{"compound": "monoclinic Ba3Sr3S2Se4", "space_group": "C2, #5", "method": "SCAN+rVV10", "directional harmonic mean hole mass ⟨1/mh*⟩⁻¹ [m_0]": 0.591}
{"compound": "monoclinic CdTlGaSe2Te2", "space_group": "C2, #5", "method": "PBEsol", "directional harmonic mean hole mass ⟨1/mh*⟩⁻¹ [m_0]": 0.132, "G_VRH [GPa]": 14.31, "VRH Young's modulus [GPa]": 36.76, "Poisson's ratio from the Hill-averaged bulk and shear moduli": 0.285, "isotropic aggregate VP [km s⁻¹]": 2.772}
{"compound": "cubic AgBC4P4", "space_group": "P-43m, #215", "method": "r2SCAN", "remark": "doubtful", "directional harmonic mean hole mass ⟨1/mh*⟩⁻¹ [m_0]": 2.233}
{"compound": "rhombohedral Be2CdZnSe4", "space_group": "R3m, #160", "method": "PBEsol", "directional harmonic mean hole mass ⟨1/mh*⟩⁻¹ [m_0]": 0.412, "G_VRH [GPa]": 30.63, "VRH Young's modulus [GPa]": 79.42, "second-order elastic constant C11 [GPa]": 103.9, "second-order elastic constant C12 [GPa]": 40.43}
{"compound": "NaLiHfF6", "space_group": "P312", "method": "PBEsol", "remark": "doubtful", "directional harmonic mean hole mass ⟨1/mh*⟩⁻¹ [m_0]": 2.312}
{"compound": "half-Heusler TiCoSb", "system": "+1.5% biaxial strain in the (001) plane", "method": "LDA", "directional harmonic mean hole mass ⟨1/mh*⟩⁻¹ [m_0]": 0.748, "observed": "unstrained TiCoSb (half-Heusler C1b, F-43m): hole mass = 1.9 m_e (single crystal, heavy holes, ARPES)"}
{"compound": "Sr3HgF8", "space_group": "Pm-3m", "method": "LDA", "directional harmonic mean hole mass ⟨1/mh*⟩⁻¹ [m_0]": 2.454, "G_VRH [GPa]": 31.30, "VRH Young's modulus [GPa]": 84.39, "maximum zone-centre vibrational frequency of the computational cell [cm⁻¹]": 366.2, "excess enthalpy over a mechanical mixture of Fm-3m SrF2 and Fm-3m HgF2 [meV/atom]": 9.817, "Poisson's ratio from the Hill-averaged bulk and shear moduli": 0.348}
{"compound": "tetragonal Ba3NiO4", "space_group": "I4/mmm, #139", "method": "r2SCAN", "remark": "doubtful", "directional harmonic mean hole mass ⟨1/mh*⟩⁻¹ [m_0]": 2.954}
{"compound": "trigonal MgCd2S3", "space_group": "P3m1, #156", "system": "+1.2% biaxial strain in the (0001) plane", "method": "GLLB-SC", "directional harmonic mean hole mass ⟨1/mh*⟩⁻¹ [m_0]": 0.500}
{"compound": "monoclinic Na2In2OSe3", "space_group": "C2, #5", "method": "HISS", "remark": "doubtful", "directional harmonic mean hole mass ⟨1/mh*⟩⁻¹ [m_0]": 0.759}
{"compound": "monoclinic Mg2CdZnTe4", "space_group": "Cm, #8", "method": "BEEF-vdW", "directional harmonic mean hole mass ⟨1/mh*⟩⁻¹ [m_0]": 0.390, "G_VRH [GPa]": 13.47, "VRH Young's modulus [GPa]": 35.72, "maximum zone-centre vibrational frequency of the computational cell [cm⁻¹]": 257.0, "excess enthalpy over a mechanical mixture of Cm Cd3ZnTe4 and Cm Mg3ZnTe4 [meV/atom]": 1.666, "Poisson's ratio from the Hill-averaged bulk and shear moduli": 0.326}
{"compound": "rhombohedral Li2MgHgF6", "space_group": "R3, #146", "method": "rev-vdW-DF2", "directional harmonic mean hole mass ⟨1/mh*⟩⁻¹ [m_0]": 3.681}
{"compound": "monoclinic TlPbFCl2", "space_group": "P21/m, #11", "method": "r2SCAN+rVV10", "remark": "doubtful", "directional harmonic mean hole mass ⟨1/mh*⟩⁻¹ [m_0]": 1.010}
{"compound": "cubic ordered Mg0.75Zn0.25Se", "space_group": "P-43m, #215", "method": "PBEsol", "directional harmonic mean hole mass ⟨1/mh*⟩⁻¹ [m_0]": 0.415, "G_VRH [GPa]": 17.13, "VRH Young's modulus [GPa]": 46.26, "second-order elastic constant C11 [GPa]": 64.98, "second-order elastic constant C12 [GPa]": 44.89}
{"compound": "monoclinic LaGaSe2", "space_group": "P21, #4", "method": "r2SCAN", "directional harmonic mean hole mass ⟨1/mh*⟩⁻¹ [m_0]": 0.648, "G_VRH [GPa]": 33.32, "VRH Young's modulus [GPa]": 82.89, "Poisson's ratio from the Hill-averaged bulk and shear moduli": 0.244, "isotropic aggregate VP [km s⁻¹]": 4.038}
{"compound": "tetragonal CsCdAs", "space_group": "P4/nmm, #129", "method": "LAK", "directional harmonic mean hole mass ⟨1/mh*⟩⁻¹ [m_0]": 0.508}